DFT results

Lu3FeO6 (No. 8)
functional: r2SCAN meta-GGA
largest atomic moment: 3.63 μB
magnetisation: 0.00 T
lead of parallel spins over the best other order: -117.4 meV per magnetic atom

otavite (CdCO3)
functional: DFT (PBE)
shear modulus: 32 GPa
Young's modulus: 85 GPa

CuRhNb2O8 (No. 44)
functional: r²SCAN+rVV10
magnetic moment: 0.2 μB per atom

TlCd2Cl5 (No. 164)
functional: HSEsol
formation energy: -1.2 eV per atom

LaIr3Si2 (P6/mmm)
functional: DFT (PBE)
shear modulus: 106 GPa
Young's modulus: 270 GPa

Nb7B4C4 (Immm)
functional: DFT (PBE)
bulk modulus: 282 GPa

TiGaGe (No. 63)
functional: r2SCAN meta-GGA
formation energy: -0.5 eV per atom

TiTc2Ga (No. 123)
functional: r2SCAN meta-GGA
volume: 15 Å³ per atom

MnTcO4 (I41md)
functional: r2SCAN meta-GGA
formation energy: -1.8 eV per atom

Na4ScO2F3 (No. 12)
functional: r2SCAN meta-GGA
calculated band gap: 4.5 eV

ZnCo4O5 (No. 119)
functional: HSE06 hybrid DFT
calculated band gap: 2.2 eV

double perovskite Cs2CuSbBr6
functional: HSEsol
magnetic moment: 0.0 μB per atom

β-PtO2 (Pnnm)
functional: DFT (PBE)
volume: 11 Å³ per atom

RbPd2Sb2 (No. 139)
functional: r2SCAN meta-GGA
density: 6.42 g/cm³
cohesive energy: 3.29 eV/atom
states at Fermi level: 0.49 per eV per atom

AlSi2P5 (No. 59)
functional: r2SCAN meta-GGA
volume: 20 Å³ per atom

CsFe2AuO5 (Pmma)
functional: r²SCAN+U
magnetic moment: 0.0 μB per atom

Cs2AgInCl6 double perovskite (No. 225)
functional: r2SCAN meta-GGA
volume: 29 Å³ per atom
measured: volume = 28.68 Å³/atom (213 K, diffraction)

BeF2 (No. 140)
functional: HSE06 hybrid DFT
calculated least direct gap: 10.98 eV

IrTeI (No. 62)
functional: r²SCAN+D4
density: 9.30 g/cm³

CaMgSn (No. 216)
functional: r2SCAN meta-GGA
magnetic moment: 0.0 μB per atom

RbMn6As7O24 (No. 11)
functional: r²SCAN+U
density: 4.39 g/cm³
energy above competing phases: -10 meV/atom

UPtIn (No. 189)
functional: r2SCAN meta-GGA
volume: 22 Å³ per atom

Tl2HgSiTe4 (No. 21)
functional: HSE06 hybrid DFT
calculated least direct gap: 0.99 eV

LiCuFe2TeS3 (No. 17)
functional: r2SCAN meta-GGA
volume: 21 Å³ per atom